{"compound": "PbMg2Se3", "space_group": "#164", "method": "DFT (PBE)", "formation energy per atom [eV atom⁻¹]": -0.98}
{"compound": "Ga6NP5", "space_group": "#21", "method": "SevenNet-0 (machine-learned potential)", "lowest optical-branch frequency at the BZ center (negative for an imaginary mode) [cm^-1]": 83.23}
{"compound": "AgHgS", "space_group": "#63", "method": "PET-OMAD-S (machine-learned potential)", "remark": "doubtful: it relaxed to a cell whose proportions differ from the given one's by over 8%", "formation energy per atom [eV atom⁻¹]": 0.04}
{"compound": "marcasite-type RuSb2", "method": "DFT (PBEsol)", "a [Å]": 5.956, "unit-cell parameter b [Å]": 6.660, "unit cell dimension c [Å]": 3.176, "theoretical density [g cm⁻³]": 9.084, "avg. NN distance r_NN [Å]": 2.615, "minimum distance from Ru to its nearest neighbors [Å]": 2.615, "experimental value": "a = 5.951, b = 6.674, c = 3.179 Å (X-ray diffraction, on the paper's own axes), density = 9.063 g/cm³ (loellingite, 298 K)"}
{"compound": "rock-salt CsCl", "space_group": "Fm-3m", "method": "DFT (PBE)", "theoretical direct band gap [eV]": 4.863, "experimental value": "CsCl (Pm-3m): band gap = 8.3 eV"}
{"compound": "B2 RuAl", "space_group": "Pm-3m", "system": "-2.4% uniaxial strain along [110]", "method": "PET-MAD-S 1.6 (machine-learned potential)", "mean atomic volume [Å3/atom]": 13.1, "experimental value": "unstrained RuAl (Pm-3m): volume = 13.39 Å³/atom (diffraction)"}
{"compound": "Li2FeV3O8", "space_group": "#36", "method": "PBE+U", "maximum site-projected spin moment [μ_B]": 4.290}
{"compound": "Co2Ni3Si10", "space_group": "#71", "system": "+2.25% [100]/[001] shear strain", "method": "SevenNet-l3i5 (machine-learned potential)", "strain energy [meV per atom]": 0.395, "shear stress component [GPa]": 0.433}
{"compound": "Pt4S3Se5", "space_group": "#156", "system": "P3m1 ordered phase, 12% dissimilar pairs", "method": "DFT (LDA)", "remark": "doubtful: it includes the strain energy of another functional's geometry", "formation energy per atom [eV atom⁻¹]": -0.43}
{"compound": "chalcopyrite BeSiN2", "system": "ε_[001] = +1.6%, uniaxial", "method": "GW (G0W0 from PBE)", "theoretical direct band gap [eV]": 5.150}
{"compound": "TiPt2S2Se4", "system": "sheet, +2% uniaxial strain along a shortest lattice vector", "method": "SCAN", "m_e* [m_e]": 1.13}
{"compound": "SnSSe", "system": "freestanding sheet, isotropic in-plane strain of +1.2%", "method": "DFT (PBEsol)", "lowest optical-branch frequency at the BZ center (negative for an imaginary mode) [cm^-1]": 132.7}
{"compound": "Ga5P4As", "space_group": "#119", "method": "DFT (PBE)", "mean atomic volume [Å3/atom]": 21.4}
{"compound": "TaSbSe5", "space_group": "#107", "method": "MACE-MPA-0 (machine-learned potential)", "mean atomic volume [Å3/atom]": 47.4}
{"compound": "Ti2CoCu", "space_group": "#6", "system": "lattice parameters set to Zr2CoCu values", "method": "DFT (PBEsol)", "avg. NN distance r_NN [Å]": 2.547, "mean distance d_avg of the 7 nearest atoms from the Ti site [Å]": 2.721}
{"compound": "SnGe5Si2", "space_group": "P3m1", "system": "P3m1 order with 10% unlike pairs", "method": "DFT (r2SCAN)", "formation energy per atom [eV atom⁻¹]": 0.07}
{"compound": "magnesite (MgCO3)", "space_group": "R-3c", "system": "+3.6% uniaxial strain along [11-20]", "method": "DFT (PBE)", "remark": "without LO-TO splitting", "highest phonon wavenumber at q = 0 (without LO–TO splitting) [cm^-1]": 1409, "experimental value": "unstrained MgCO3 (R-3c): highest zone-centre phonon = 1446 cm⁻¹ (single crystal, Raman)"}
{"compound": "Ta3SbO10", "space_group": "Pm", "method": "TPSS", "remark": "doubtful: it includes the strain energy of another functional's geometry", "formation energy per atom [eV atom⁻¹]": -2.44}
{"compound": "InGa3Al2N6", "space_group": "#8", "system": "ε_[010] = -1%, uniaxial", "method": "DFT (PBE)", "strain energy [meV per atom]": 0.987, "σ (uniaxial, tension positive) [GPa]": -2.639}
{"compound": "PtNi3Ge2Si2", "space_group": "#6", "system": "ε_[001] = +1%, uniaxial", "method": "DFT (r2SCAN)", "N(E) within ~0.2 eV of E_F [states/eV per atom]": 0.288}
{"compound": "WMo3S8", "system": "freestanding sheet, +3% uniaxial strain along the shortest lattice vector", "method": "GLLB-SC", "hole effective mass m_h* harmonically averaged over directions [m_e]": 1.868}
{"compound": "SnHfSiO6", "space_group": "#3", "method": "DFT (PBE)", "theoretical electronic band gap [eV]": 3.37}
{"compound": "Ge2Ga2O5", "space_group": "#164", "system": "external pressure of 0.5 GPa", "method": "DFT (LDA)", "mean atomic volume [Å3/atom]": 11.2}
{"compound": "rhombohedral Bi", "space_group": "R-3m", "method": "PET-MAD-S 1.6 (machine-learned potential)", "mean atomic volume [Å3/atom]": 36.8, "experimental value": "volume = 34.99 Å³/atom (4 K, diffraction)"}